At the rVV10 level, Au2AsPSe8 (P1) shows a softest optical mode frequency at q = 0 (negative if unstable) of 34.98 1/cm.
According to optB88-vdW, HgMnSSe (Cm) (remark: not the ground state) has an electronic density of states near the Fermi level (within about 0.4 eV) of 0.092 states/eV per atom, a near-EF spin polarization of 26.29 % and a maximum site-projected spin moment of 4.287 Bohr magnetons.
At the r²SCAN+SOC level, ScLa2Y (I-4m2) shows an E_form of 0.08 eV atom⁻¹.
At the HSE06 hybrid DFT level, BaAuPb3 (I4mm) (constrained to the BaAuIn3 lattice) shows a softest optical mode frequency at q = 0 (negative if unstable) of 32.53 1/cm.
According to DFT (PBEsol), rhombohedral Bi (R-3m) (+0.8% biaxial strain in the (11-20) plane) has an electronic density of states near the Fermi level (within about 0.2 eV) of 0.106 states/eV per atom, a ΔE vs. the undeformed cell of 0.877 meV atom⁻¹ and an average in-plane normal stress (+ tensile, − compressive) of 0.509 GPa.
At the r2SCAN meta-GGA level, La2PtS (R-3m) (constrained to the La2PtSe lattice) shows a mean nearest-neighbour distance of 3.036 angstrom and an average nearest-neighbor distance at the 6-coordinate S site of 3.125 angstrom.
At the MS-B86bl level, InNiSn (P4/nmm) shows an electronic density of states near the Fermi level (within about 0.2 eV) of 0.360 states/eV per atom.
At the DFT-LDA level, VMo (Cmmm) shows an atomic volume of 13.8 A^3/atom.
At the DFT (PBEsol) level, Zr4GeC2S (P-6m2) shows an E_form of -1.20 eV atom⁻¹.
At the PET-MAD-S 1.6 (machine-learned potential) level, LaZn (Imma) shows an atomic volume of 24.7 A^3/atom. When LaZn (Pm-3m) is measured, the volume is 26.37 Å³/atom (diffraction).
According to mBJ, Sc2SSe2 (Immm) ((001)-plane biaxial strain: +3%) has a calculated direct gap Eg,dir of 1.822 eV.
At the PET-OMAD-S (machine-learned potential) level, Zn4OTe3 (P-43m) ((001)-plane biaxial strain: +3%) shows a softest optical mode frequency at q = 0 (negative if unstable) of 58.14 1/cm.
According to r2SCAN meta-GGA, ErSF (P4/nmm) (remark: not the ground state) has an electronic density of states near the Fermi level (within about 0.2 eV) of 1.723 states/eV per atom, a near-EF spin polarization of -91.78 % and a maximum site-projected spin moment of 2.851 Bohr magnetons.
According to r²SCAN+SOC, ordered TiPtNiIn0.5Al0.5 (P-4m2) (at 9 gigapascals) has an electronic density of states near the Fermi level (within about 0.2 eV) of 0.741 states/eV per atom.
According to DFT (PBEsol), Li7AgO4 (P-43m) has an atomic volume of 9.2 A^3/atom.
According to r2SCAN meta-GGA, KGeTaO5 (C2/c) (remark: without LO-TO splitting) has a highest Γ-point phonon frequency of 948 1/cm.
According to DFT (PBEsol), MgAg2Cu (I4/mmm) ((110)-plane biaxial strain: -1.2%) (remark: without LO-TO splitting) has a highest Γ-point phonon frequency of 277 1/cm.
According to HSE06 hybrid DFT, indium monotelluride-II (shear strain of +4.5% between the [001] and [110] directions) has an electronic density of states near the Fermi level (within about 0.2 eV) of 0.451 states/eV per atom, a Fermi-surface average of vF of 9.893 10⁵ m/s, a ΔE vs. the undeformed cell of 2.453 meV atom⁻¹ and a σ_shear of 0.459 GPa.
At the PET-OMat-S (machine-learned potential) level, ordered PbGe0.25Sn0.75 (P-43m) shows an atomic volume of 38.6 A^3/atom.
At the optB88-vdW level, Cr3Si-type Ta3Pt shows an atomic volume of 17.5 A^3/atom.
At the TPSS level, ordered CdS0.25Se0.25Te0.5 (P-42m) shows a calculated electronic band gap of 0.67 eV.
According to r2SCAN meta-GGA, Si4C3Ge (P-43m) has an electronic density of states near the Fermi level (within about 0.2 eV) of 0.111 states/eV per atom.
At the DFT (PBEsol) level, DyRuAsO (P4/nmm) (constrained to the LaRuAsO lattice) shows an electronic density of states near the Fermi level (within about 0.2 eV) of 2.128 states/eV per atom, a near-EF spin polarization of -84.20 % and a maximum site-projected spin moment of 4.699 Bohr magnetons. In experiments on unstrained DyRuAsO (Pmmn), the ordered moment is 7.6 μB (polycrystal, for Dy, 1.5 K, neutron powder diffraction).
According to DFT-LDA, BaCu2GeSe4 (I222) ((001)-plane biaxial strain: +0.75%) has a calculated electronic band gap of 0.00 eV. Measurements on unstrained BaCu2GeSe4 (trigonal, P31) find a band gap of 1.88 eV (single crystal).